First-principles data

Compound  Space group  Case  Method  Remark  Result  experiment
Mo2S3Se  -  sheet, +0.5% biaxial strain in its plane  GGA-PBEsol  doubtful  ionization potential 6.00 eV  -
SrMgH4  P4/mmm, no. 123  -  GGA-PBE  -  a 3.724 angstrom; c lattice constant 5.431 angstrom; mass density 2.556 g/cc; average distance from each atom to its closest neighbor 2.242 angstrom  -
CrMoO6  P4/mmm, no. 123  -  GGA-PBEsol  -  mass density 4.006 g/cc; average distance from each atom to its closest neighbor 1.827 angstrom; a 3.709 angstrom; c lattice constant 7.352 angstrom; mean bond length between the Cr site and its 6 nearest neighbours 1.830 angstrom  -
Pb2SnTiO6  Fm-3m, no. 225  -  GGA-PBE  -  volume 13.2 Å^3/atom  -
PbSiCl6  C2  +2.4% uniaxial strain along [100]  PBE+D3(BJ)  -  volume 28.3 Å^3/atom  -
Hf3Nb3Al2C4  P3m1, no. 156  -  GGA-PBE  -  DOS within ~0.4 eV of E_F 0.317 states/eV per atom  -
CsSnF3  Pm-3m, no. 221  -  GGA-PBE  -  volume 22.0 Å^3/atom  CsSnF3 (P21/c): volume 22.72 Å³/atom (296 K, diffraction)
Cs2RbBiF6  Fm-3m, no. 225  -  HSE06@PBE  -  calculated band gap 6.14 eV  -
Co2Ag2Al3  Cm, no. 8  ε_[001] = -2%, uniaxial  GGA-PBE  -  DOS within ~0.2 eV of E_F 0.507 states/eV per atom; total energy per atom referenced to zero strain 2.293 meV/atom; uniaxial stress (tension positive) -2.474 GPa  -
Hf2TiC2N  I4mm  -  PET-MAD-S 1.6 (machine-learned potential)  -  Hill-averaged shear modulus G_H 173.9 GPa; Young's modulus (Voigt–Reuss–Hill average) 412.6 GPa; elastic constant C11 452.5 GPa; elastic constant C12 150.0 GPa; elastic constant C13 70.85 GPa; elastic constant C33 487.4 GPa  -
LaH2F  P6/mmm, no. 191  ε_[11-20] = -2%, uniaxial  HSE06@PBE  -  calculated band gap 3.14 eV  -
Cr4NbN5  Immm, no. 71  lattice parameters set to Ti4NbN5 values  r2SCAN+rVV10  -  DOS within ~0.2 eV of E_F 0.218 states/eV per atom; degree of spin polarisation around E_F 10.80 %; max. atomic spin moment m_s 2.860 Bohr magnetons  -
CsI  Fm-3m  -1.5% biaxial strain in the (001) plane  PBE+D3(BJ)+SOC  -  lowest optical-branch frequency at the BZ center (negative for an imaginary mode) 62.06 cm-1  -
cubic CdF2  -  lattice parameters set to CaF2 values  revTPSS  -  calculated band gap 3.07 eV  unstrained CdF2 (Fm-3m): band gap 8.0 eV (approximate value)
Hf2Se3Te  P-3m1, no. 164  -  r2SCAN+D3(BJ)  -  ΔH_f -1.41 eV/atom  -
Y2ScGaN4  P2/m, no. 10  lattice parameters set to Y2ScInN4 values  GGA-PBEsol  -  lowest optical-branch frequency at the BZ center (negative for an imaginary mode) -83.23 cm-1  -
Pb2Cd3ZnSe6  P4/mmm, no. 123  pressurized to 1 GPa  r2SCAN meta-GGA  -  a 4.141 angstrom; c lattice constant 16.96 angstrom; mass density 7.369 g/cc; average distance from each atom to its closest neighbor 2.757 angstrom; shortest Pb–X distance (X in the first shell) 2.928 angstrom; longest Pb–X distance (X = first-shell neighbor) 2.999 angstrom  -
SnMgSiGeN4  Cm, no. 8  under biaxial strain of -1% in the (001) plane  GGA-PBEsol  -  total energy per atom referenced to zero strain 2.232 meV/atom; mean in-plane stress (negative in compression) -2.712 GPa  -
PbRu2SnO6  R3, no. 146  -  GGA-PBEsol  doubtful  DOS within ~0.2 eV of E_F 0.301 states/eV per atom  -
Ag5CuGaSn  Pmm2, no. 25  ε_[100] = -0.75%, uniaxial  CHGNet 0.3.0 (machine-learned potential)  -  volume 17.8 Å^3/atom  -
Ga3P2Sb  P3m1  -2% biaxial strain in the (0001) plane  PET-OMAD-S (machine-learned potential)  -  total energy per atom referenced to zero strain 8.412 meV/atom; mean in-plane stress (negative in compression) -3.009 GPa  -
CdZn4Te5  R3m, no. 160  -  Stillinger-Weber (force field)  without LO-TO splitting  highest-frequency Γ mode without LO–TO splitting 275 cm-1  -
HfZrN  Pm, no. 6  under biaxial strain of +0.75% in the (001) plane  r2SCAN meta-GGA  -  volume 15.8 Å^3/atom  -
In2AlN3  P-3m1, no. 164  pressurized to 2 GPa  revPBE+D3(BJ)  -  volume 11.1 Å^3/atom  -
SrCoNO2  P4/mmm  +1.6% uniaxial strain along [110]  PET-OMat-S (machine-learned potential)  -  volume 11.8 Å^3/atom  -
K2SeBr6  Fm-3m  +0.5% uniaxial strain along [110]  r2SCAN meta-GGA  -  volume 32.1 Å^3/atom  unstrained K2SeBr6 (Fm-3m): volume 30.91 Å³/atom (diffraction)
FePtNi2  Pmm2, no. 25  ε_[100] = +0.75%, uniaxial  SevenNet-l3i5 (machine-learned potential)  -  total energy per atom referenced to zero strain 0.347 meV/atom; uniaxial stress (tension positive) 1.204 GPa  -
CaF2  Fm-3m  -1% biaxial strain in the (001) plane  GW (G₀W₀@PBE)  -  calculated band gap 10.64 eV  unstrained CaF2 (Fm-3m): band gap 12.1 eV
WMoSe4  P-6m2, no. 187  under biaxial strain of -1.2% in the (0001) plane  rev-vdW-DF2  -  harmonic average of the effective mass of holes over crystal directions 1.012 m0; total energy per atom referenced to zero strain 4.169 meV/atom; mean in-plane stress (negative in compression) -2.705 GPa  -
La2Au2SnAs  P-6m2, no. 187  -3% (0001) biaxial strain, out-of-plane dimension fixed  GGA-PBEsol  -  calculated band gap 0.00 eV  -
Mg2OsH6  Fm-3m  -1% biaxial strain in the (111) plane  GGA-PBEsol  -  total energy per atom referenced to zero strain 1.060 meV/atom; mean in-plane stress (negative in compression) -1.907 GPa  -
TiSiO4  P2, no. 3  ε_[001] = -3%, uniaxial  GGA-PBEsol  -  total energy per atom referenced to zero strain 1.776 meV/atom; uniaxial stress (tension positive) -1.161 GPa  -